First-principles data

Calculations on C18H10Cl2N2O4 in #14 (P = 3 GPa) with r2SCAN+rVV10 yield a V/N of 9 Å^3/atom. In experiments on C18H10Cl2N2O4 (P21/c) at ambient pressure, the volume is 10.73 Å³/atom (300 K, diffraction).
Calculations on FNa3O4Se in #140 with PBEsol (remark: doubtful) yield a hole effective mass (harmonic mean over directions) of 2.389 m_0.
Calculations on CrZn in #221 with PBEsol+SOC yield a net spin moment of 0.0 Bohr magnetons per atom.
Calculations on β-O3W in #60 (+3.6% axial strain along [001] at fixed cross-section) with PBEsol (remark: doubtful: the cell isn't fully relaxed) yield a hole effective mass (harmonic mean over directions) of 1.702 m_0, a strain energy per atom of 4.774 meV atom⁻¹ and a uniaxial stress (tension positive) of 3.561 GPa.
Calculations on IrMo4RuTaW in #25 with r²SCAN yield an a-axis lattice constant of 4.974 Å, a lattice parameter b of 4.977 Å, a length of lattice vector c of 5.039 Å, a crystal density of 13.87 g/cm³ and a mean NN distance of 2.559 Å.
With HSE06, we obtain for Fe4NiPt3 in #12 (remark: doubtful: it includes the strain energy of another functional's geometry) an E_f of -0.4 eV atom⁻¹.
Calculations on AgCuSb6Si4 in #8 with SG4 yield a V/N of 27 Å^3/atom.
With OFR2, we obtain for TaRhNiZn in I-4m2 (on the lattice of TaRhPtZn) (remark: doubtful: the average over energy may be far from the value at the Fermi level itself, and can even change the other way) a DOS within ~0.2 eV of EF of 0.694 states/eV per atom and a mean carrier speed at the Fermi energy of 1.484 10⁵ m/s.
Calculations on BeHgP in #194 (same cell size and shape as NaBeP) with revTPSS yield a DOS within ~0.2 eV of EF of 0.283 states/eV per atom.
Calculations on La2Mo4O15 in #14 with PBEsol yield a calculated VBM–CBM gap of 3.2 eV.
With PET-OMat-S (machine-learned potential), we obtain for VO2 in Fm-3m a V/N of 9 Å^3/atom. In the lab, VO2 (P21/c) shows a volume of 9.84 Å³/atom (diffraction).
Calculations on HfPt4Te10 in #12 (P = 3 GPa) with r2SCAN+D3(BJ) yield an a-axis lattice constant of 22.98 Å, a lattice parameter b of 3.984 Å, a length of lattice vector c of 8.773 Å, a crystal density of 9.916 g/cm³, a mean NN distance of 2.698 Å and a mean Hf-site bond distance (CN = 6) of 2.821 Å.
Calculations on Sr12Si3GeO4 in Pm (+1.5% uniaxial strain along [001]) with CAM-B3LYP yield a calculated VBM–CBM gap of 3.2 eV.
With PBEsol, we obtain for SSeTi in #24 (uniaxial strain ε = +2% along [010]) a static εr of 12.
Calculations on TiPdGe in Pnma (-0.5% biaxial strain in the (100) plane) with r²SCAN yield a DOS within ~0.4 eV of EF of 0.403 states/eV per atom, a strain energy per atom of 0.740 meV atom⁻¹ and a mean in-plane stress σ∥ (positive = tensile) of -1.468 GPa.
With MACE-MPA-0+D3(BJ) (machine-learned potential), we obtain for C8H26Al2N4 in P-1 a V/N of 9 Å^3/atom.
With r²SCAN, we obtain for Si8TaW3 in #12 (shear strain of +2.4% between the [001] and [010] directions) a DOS within ~0.4 eV of EF of 0.197 states/eV per atom, a strain energy per atom of 4.799 meV atom⁻¹ and a shear stress of 4.650 GPa.
Calculations on C10H20N6NiO8S2 in #2 (P = 0.5 GPa) with MS-B86bl yield a calculated minimum direct energy gap of 1.861 eV.
Calculations on CoGeMo in #62 (P = 2 GPa) with PET-MAD-S 1.6 (machine-learned potential) yield a V/N of 13 Å^3/atom.
Calculations on Ca2Rh3Ti in #166 (biaxially strained by +3.6% in the (11-20) plane) with LAK yield a DOS within ~0.2 eV of EF of 0.820 states/eV per atom.
With LAK, we obtain for BiNa2S2ScSe2 in #10 (+1.5% equibiaxial strain in (001), other strain components zero) (remark: doubtful) an electron effective mass m* of 0.90 m_0.
With PET-OMat-S (machine-learned potential), we obtain for V3Cr3Ge2 in R32 (+0.8% biaxial strain in the (0001) plane) a strain energy per atom of 1.863 meV atom⁻¹ and a mean in-plane stress σ∥ (positive = tensile) of 2.904 GPa.
With r2SCAN+rVV10, we obtain for C3Si2 in #160 (P = 6 GPa) (remark: doubtful: the cells may differ in a second way, such as a distortion that only some of them made, so their differences needn't come from the stated change) a DOS within ~0.2 eV of EF of 0.052 states/eV per atom.
Calculations on IrSnTe4 in #10 with LDA (remark: doubtful: it includes the strain energy of another functional's geometry) yield an E_f of -0.2 eV atom⁻¹.